DFT results

| Crystal | Symmetry | System | experimental value | Functional | Remark | Result |
|---|---|---|---|---|---|---|
| Mg3In2Ga3 | C2/m | - | - | DFT-PBEsol | - | lattice parameter a 6.035 Å; lattice parameter b 17.82 Å; unit-cell edge length c 4.190 Å; mass density 5.236 g cm⁻³; avg. NN distance r_NN 2.959 Å; mean In–neighbor distance (12 nearest neighbors) 3.140 Å |
| strontium titanium trioxide(10-11) | R-3 | 17.8 Å film | SrTiO3 (cubic perovskite, Pm-3m): ionisation energy = 7.5 eV ((001) face, photoelectron spectroscopy) | hybrid DFT (HSE06) | - | ionization energy 5.40 eV |
| V₃W₃Mo | P-1 | Fe_Mo defect, 1 in 4 | - | hybrid DFT (HSE06) | doubtful: it includes the strain energy of another functional's geometry | substitutional energy 1.57 eV |
| Sc₅Si₃ | P6₃/mcm | Ta_Sc defect (8-fold site), 1 in 30 | - | SOGGA | doubtful: it includes the strain energy of another functional's geometry | substitutional energy 0.51 eV |
| ScTi₂Al₄ | I4/mmm | neutral Scᵢ defect, 28-atom cell, from the pure elements | - | AM05 | doubtful: it includes the strain energy of another functional's geometry | formation enthalpy 1.95 eV |
| In₂Al₅P₄As₃ | R3m | neutral V_In defect (site 2 of 2), 42-atom cell, from the pure elements | - | MS1 | doubtful: it includes the strain energy of another functional's geometry | formation enthalpy 2.51 eV |
| natisite-type Na₂TiGeO₅ | - | neutral V_Ge defect, 36-atom cell, from the pure elements | - | DFT (LDA) | doubtful: it includes the strain energy of another functional's geometry | formation enthalpy 12.01 eV |
| beta-cobaltous sulfate | - | P_O defect (3-fold site), 1 in 32 | - | r2SCAN+rVV10 | not the ground state | total magnetization of the cell 21 μ_B; largest single-site spin moment (m_max) 2.646 μ_B |
| Ir₁₂Co₂Ru | I4/m | - | - | PET-OMat-S (machine-learned potential) | - | θ_D from the mean sound velocity 429.4 K |
| Rh₄Co | R-3m | - | - | DFT-PBEsol | - | DOS near E_F (about ±0.2 eV) 1.283 states/eV per atom; electron spin polarization in an energy window around E_F -9.34 %; Voigt–Reuss–Hill shear modulus 161.0 GPa; polycrystalline Young's modulus (Hill) 404.8 GPa; c11 527.9 GPa; c12 172.0 GPa |
| BaAuGa | P2₁3 | - | a = 6.935 Å | DFT-PBEsol | - | lattice parameter a 6.902 Å |
| Sc₄Ni₂ZnGa(10-10) | R-3m | 5.3 Å film | - | HSEsol | - | DOS near E_F (about ±0.2 eV) 0.645 states/eV per atom |
| RbHgBiBr₆(11-20) | P312 | 14.6 Å film | - | DFT (LDA) | - | electron affinity (EA) 4.31 eV |
| YScSe2 | P4/mmm | neutral Sc-on-Se antisite (next to 4 Sc and 2 Y), 32-atom cell | - | DFT (r2SCAN) | - | DOS near E_F (about ±0.4 eV) 0.591 states/eV per atom |
| MgTeMoO₆ | P2₁2₁2 | atomically thin sheet, 1 layer | - | EV93 | - | direction-averaged hole mass m_h (harmonic mean) 2.737 m_0 |
| FeIr₆Ga₅ | C2/m | Al_Ga defect (site 3 of 3), 1 in 10 | - | DFT-PBEsol | - | DOS near E_F (about ±0.4 eV) 0.616 states/eV per atom; electron spin polarization in an energy window around E_F -44.42 %; total magnetization of the cell 8.332 μ_B; largest single-site spin moment (m_max) 3.123 μ_B |
| Ti2SnS6 | P-31m | Bi substituting for Ti, 1 in 6 | - | rev-vdW-DF2 | - | substitutional energy 3.88 eV |
| H₂MnAsO₅ | C2/c | neutral V_O defect (next to 1 As and 1 Mn), 36-atom cell, from the pure elements | - | DFT (LDA) | not the ground state; doubtful: it includes the strain energy of another functional's geometry | formation enthalpy 2.76 eV |
| Bi₂Sb₂Se₃Te₃ | P2/m | atomically thin sheet, 1 layer | - | HSE06+D3 | - | calculated energy band gap 0.85 eV |
| GaAl₄P₄As(100) | Imm2 | 3.9 Å film | - | N12-SX | - | calculated energy band gap 2.95 eV |
| NaZr₂VF₁₁ | C2/m | Ta_V defect, 1 in 4 | - | hybrid DFT (HSE06) | - | calculated largest gap near E_F 1.814 eV; calculated E_gap (HOMO-LUMO) 1.124 eV; total magnetization of the cell 6 μ_B; largest single-site spin moment (m_max) 2.457 μ_B |
| NbCu₂ | Immm | - | - | DFT (r2SCAN) | - | average volume per atom 13.7 Å3/atom |
| Sb₂S₂Te | R3m | - | - | SevenNet-0+D3(BJ) (machine-learned potential) | - | K_0 37 GPa |
| Ta2Co5NiAl4 | I4/mmm | - | - | DFT (r2SCAN) | - | mass density 9.359 g cm⁻³; avg. NN distance r_NN 2.471 Å; lattice parameter a 3.943 Å; unit-cell edge length c 18.78 Å; mean Co–neighbor distance (8 nearest neighbors) 2.532 Å; mean Ni–neighbor distance (8 nearest neighbors) 2.464 Å |